With HSE12s+SOC, we obtain for Ti₃SnO₈ (P4̄3m) (lattice parameters set to Zr₃SnO₈ values) (remark: without LO-TO splitting) a highest-frequency Γ mode without LO–TO splitting of 714 1/cm. Calculations on HgIn₄As₄S (R3m) with AM05 (remark: doubtful: it includes the strain energy of another functional's geometry) yield an enthalpy of formation of -0.21 eV/atom. With rVV10, we obtain for ZrSe₂I₂ (C2/m) (remark: without LO-TO splitting) a highest-frequency Γ mode without LO–TO splitting of 292 1/cm. With r²SCAN+D3(BJ)-ATM, we obtain for CsKLiInCl₆ (P3m1) an average high-frequency dielectric constant of 2.728, an orientationally averaged refractive index in the long-wavelength limit of 1.652 and an extraordinary minus ordinary refractive index of 0.005. Calculations on TiFeCoSi (F4̄3m) with PBEsol+SOC yield a net spin moment of 0.25 μB per atom. In experiments on it, the saturation moment per atom is 0.3108 μB (magnetometry). Calculations on Rb₂KInI₃Br (Pm) with hybrid DFT (HSE06) yield a maximum phonon frequency at Γ (simulation cell) of 106.9 1/cm and a mixing enthalpy with respect to P2/m Rb₂KInBr₄ and P2/m Rb₂KInI₄ of 3.575 meV/atom. With DFT-PBEsol, we obtain for HfW (P21/m) an atomic volume of 18.0 Å^3/atom. Calculations on CoNiVSi3 (I212121) with hybrid DFT (HSE06) yield a computed bandgap energy of 0.47 eV. Calculations on HgMg2ZnSeTe3 (Amm2) with DFT (r2SCAN) yield a lowest Γ-point phonon frequency excluding acoustic modes (imaginary reported as negative) of 20.49 1/cm. Calculations on HfNbV₂N₄ (P3m1) with DFT-PBEsol yield an electron-phonon resistivity at 300 K of 27.9 μΩ cm. Calculations on SrAg6F8 (R-3) with DFT (LDA) yield a directionally averaged hole effective mass (harmonic mean) of 4.118 m_e. Calculations on CdSnF6 (Fm-3m) with hybrid DFT (HSE06) yield a computed bandgap energy of 5.95 eV.